We ran DFT (r2SCAN) on the (01-11) surface of ZrCaSiF2 [P3m1, no. 156] (remark: may be polar) and found that its surface energy is 0.66 J/m².

When Zr3MgY2Li2N7 [R3m, no. 160] (spin-orbit: if heavy) is calculated with DFT (r2SCAN), the resistivity at 300 K of a square wire 8 nm wide in r2SCAN, with any correction for spin-orbit coupling is 53.1 μΩ cm.

We ran hybrid DFT (HSE06) on O1-NiO2 [P-3m1] (wavelength: 589) and found that its refractive index at 589 nm on HSE06's bands is 3.14 and its birefringence at 589 nm on HSE06's bands is 0.673.

We ran DFT (r2SCAN) on Au4W2Ta3Mg3 [P4/mmm, no. 123] and found that its bulk modulus is 138 GPa.

We ran DFT (r2SCAN) on Ni4SiP7 [R3, no. 146] and found that its density is 4.90 g/cm³, its energy above competing phases is 76 meV/atom, its cohesive energy is 4.27 eV/atom and its states at Fermi level is 0.30 per eV per atom.

When Cd2CuTlSb2Se2S4 [I-4, no. 82] is calculated with hybrid DFT (HSE06), the calculated least direct gap is 2.16 eV.

We ran HSE06+D3 on NbTiKO5 [Pnma, no. 62] and found that its formation energy is -2.81 eV per atom.

We ran hybrid DFT (HSE06) on CdGe4Si4S [R3m, no. 160] and found that its calculated band gap is 1.15 eV.

We ran DFT-PBEsol on the (101) surface of CuRhLiSb [P4/nmm, no. 129] (remark: perhaps lowered by a distortion) and found that its surface energy is 0.88 J/m².

When mercury thioindate thiospinel is calculated with r²SCAN+rVV10, the volume is 23.1 Å³ per atom. Experiment gives it a volume of 22.57 Å³/atom (diffraction).

We ran DFT-PBEsol on Sc2NbMo2C4H [R3m, no. 160] and found that its volume is 10.7 Å³ per atom.

We ran DFT (r2SCAN) on the (041) surface of BaSn4 [Cmcm] (remark: perhaps lowered by a distortion) and found that its surface energy is 0.39 J/m².